How well do first-principles methods describe TlSbF4 (P21/c)?

Volume. Calculations give 17.77 Å³/atom with r²SCAN. Measurements give 18.04 Å³/atom (diffraction).